Calculated properties

Task: estimate the PET-MAD-S 1.6 (machine-learned potential) result for Zr3Ge3N8 in R3.
Answer: volume 13 Å³ per atom

Task: estimate the GW (G₀W₀@PBE) result for InGaN2 in P-4m2 (+1% biaxial strain in the (001) plane).
Answer: calculated band gap 0.9 eV
As measured, In0.5Ga0.5N (alloy, wurtzite, P63mc) has a band gap of 1.75 eV (film, 295 K, optical absorption).

Task: estimate the PBEsol+D3 result for rhombohedral AlAsPTl in R3m.
Answer: lowest optical phonon at the zone centre (negative if imaginary) 44.60 cm⁻¹

Q: What does hybrid DFT (HSE06) give for rutile SnO2 in P42/mnm (-0.75% biaxial strain in the (110) plane)?
A: The calculated band gap is 2.6 eV.
When unstrained SnO2 (rutile, P42/mnm) is measured, the band gap is 3.5 eV.

Task: estimate the PBE+D3(BJ) result for 2H-SSeW in P63mc.
Answer: calculated band gap 0.8 eV
In the lab, SSeW (P3m1) shows an optical gap of 1.9 eV (film, 1 layer, 0 K, photoluminescence).

Q: What does MS2 give for trigonal CNbTa in P3m1 (P3m1-type order, 17% pairs of dissimilar atoms) (remark: doubtful: it includes the strain energy of another functional's geometry)?
A: The energy relative to the P3m1 order with 33% unlike pairs is 0.939 meV/atom.

Q: What does DFT-PBE give for orthorhombic Re2SnV in Ama2?
A: The density is 13.97 g/cm³, the mean distance to the nearest neighbour is 2.607 Å, the lattice constant a is 4.553 Å, the lattice constant b is 9.959 Å, the lattice constant c is 5.682 Å and the mean distance from the Re site to its first shell of neighbours is 2.794 Å.

Q: What does PBE+SOC give for tetragonal H2KRb in P4/mmm (remark: without LO-TO splitting)?
A: The highest zone-center phonon frequency is 624 cm⁻¹.

Q: What does SevenNet-l3i5 (machine-learned potential) give for rhombohedral La2O6ScTi in R-3 (remark: without LO-TO splitting)?
A: The highest zone-center phonon frequency is 611 cm⁻¹.

Q: What does DFT-PBEsol give for brookite O2Ti ((001)-plane biaxial strain: +1.2%)?
A: The lattice constant a is 5.192 Å, the lattice constant b is 9.295 Å, the lattice constant c is 5.382 Å, the density is 4.085 g/cm³, the mean distance to the nearest neighbour is 1.892 Å and the shortest distance from O to its first shell of neighbours is 1.871 Å.
When O2Ti (oP24, Pbca) is measured, a = 9.19 Å (on the paper's own axes). When unstrained O2Ti (brookite, Pbca) is measured, the density is 4.14 g/cm³ (printed as specific gravity).

Task: estimate the DFT (LDA) result for rock-salt FLi (under an applied pressure of 10 GPa).
Answer: calculated smallest direct gap 10.77 eV
In the lab, FLi (Fm-3m) at ambient pressure shows a band gap of 13.6 eV (direct).

Task: estimate the DFT-PBEsol result for monoclinic NiS4V2 in C2/m (under +3.38% shear between [100] and [010]).
Answer: density of states within about 0.2 eV of the Fermi level 0.784 states/eV per atom

Task: estimate the AM05 result for AuInSbCl in R3m (at 1.5 GPa).
Answer: density of states within about 0.2 eV of the Fermi level 0.458 states/eV per atom and mean Fermi velocity 6.177 10⁵ m/s

Q: What does MACE-MPA-0 (machine-learned potential) give for orthorhombic BaO6SnZr2 in Pmm2 ((010)-plane biaxial strain: -1.2%)?
A: The volume is 15 Å³ per atom.

Task: estimate the MACE-MPA-0 (machine-learned potential) result for AuPb4 in Ccce (+1.8% shear strain between [100] and [001]).
Answer: energy relative to the unstrained cell 0.337 meV/atom and shear stress 0.200 GPa

Task: estimate the DFT-PBEsol result for orthorhombic GeO8Pb2Si in Cmm2 ((010)-plane biaxial strain: +1%).
Answer: lattice constant a 6.598 Å, lattice constant b 6.535 Å, lattice constant c 6.307 Å, density 7.855 g/cm³, mean distance to the nearest neighbour 1.901 Å and shortest distance from Ge to its first shell of neighbours 1.908 Å

Task: estimate the MACE-MPA-0 (machine-learned potential) result for trigonal HgSeTeZn in P3m1.
Answer: shear modulus (Hill average) 16.80 GPa, Young's modulus (Hill average) 44.39 GPa, elastic constant C11 63.51 GPa, elastic constant C12 32.94 GPa, elastic constant C13 24.87 GPa and elastic constant C33 79.86 GPa

Task: estimate the DFT (r2SCAN) result for cubic PtSiZn in F-43m.
Answer: formation energy -0.5 eV per atom

Task: estimate the SevenNet-l3i5 (machine-learned potential) result for WMoO6 in P4/n.
Answer: volume 14 Å³ per atom

Q: What does PBE+D3(BJ) give for 1T-Se2Sn?
A: The shear modulus (Hill average) is 19.68 GPa, the Young's modulus (Hill average) is 49.62 GPa, the elastic constant C11 is 102.6 GPa, the elastic constant C12 is 28.36 GPa and the elastic constant C13 is 18.12 GPa.

Q: What does rigid-ion Morse (force field) give for spinel Cr2MgO4 (-2.4% [111] uniaxial strain) (remark: not the ground state)?
A: The volume is 10 Å³ per atom.
In the lab, unstrained Cr2MgO4 (Fd-3m) shows a volume of 10.32 Å³/atom (293 K, diffraction).

Task: estimate the GFN1-xTB (tight binding) result for cubic CSi7 in P-43m ((001)-plane biaxial strain: -4.5%).
Answer: calculated band gap 0.0 eV

Task: estimate the DFT-PBEsol result for wurtzite BP.
Answer: formation energy -0.4 eV per atom
Experimentally, BP (phase not stated) has a formation enthalpy of -27.6 kcal/mol (298 K, crystalline, fluorine bomb calorimetry).

Q: What does PET-MAD-S 1.6 (machine-learned potential) give for monoclinic AlGa2N4Y in Cm?
A: The lowest optical phonon at the zone centre (negative if imaginary) is 117.5 cm⁻¹.

Task: estimate the DFT-PBEsol result for hexagonal CMo in P63/mmc.
Answer: density of states within about 0.4 eV of the Fermi level 0.360 states/eV per atom

Task: estimate the MACE-MPA-0+D3(BJ) (machine-learned potential) result for rock-salt OZn.
Answer: shear modulus (Hill average) 73.43 GPa, Young's modulus (Hill average) 195.8 GPa, energy relative to the zinc blende structure 86.50 meV/atom, Poisson's ratio (Hill average) 0.333, longitudinal speed of sound in a polycrystal 6.573 km/s and transverse speed of sound in a polycrystal 3.289 km/s
As measured, OZn (P63mc) has a Young's modulus of 123 GPa and a longitudinal speed of sound of 6.4 km/s (300 K). As measured, OZn (hexagonal, P63mc) has a Poisson's ratio of 0.358 (293 K, polycrystal average from single-crystal data). As measured, OZn (wurtzite, P63mc) has a shear modulus of 45 GPa and a transverse speed of sound of 2945 m/s.

Task: estimate the DFT (r2SCAN) result for monoclinic LuO7Si2Y in C2 (+0.8% [001] uniaxial strain).
Answer: lattice constant a 6.816 Å, lattice constant b 8.884 Å, lattice constant c 4.771 Å, density 5.076 g/cm³, mean distance to the nearest neighbour 1.738 Å and shortest distance from Y to its first shell of neighbours 2.238 Å

Task: estimate the DFT-PBEsol result for rhombohedral InN4Sc3 in R-3m.
Answer: hole mass (harmonic mean over directions) 0.393 m_e

Q: What does DFT-PBE give for trigonal Al2N3Sc in P3m1 ((0001)-plane biaxial strain: +2%)?
A: The calculated smallest direct gap is 3.010 eV.

Q: What does DFT-PBE give for hexagonal CoMn2Pd in P-6m2 (remark: not the ground state)?
A: The volume is 14 Å³ per atom.

Q: What does PBE0@PBE give for trigonal CdMgO4Zn2 in P3m1?
A: The calculated band gap is 2.7 eV.

Q: What does AM05 give for Sn3SiO8 in Pmmm (+2% biaxial strain in the (010) plane)?
A: The calculated band gap is 0.4 eV.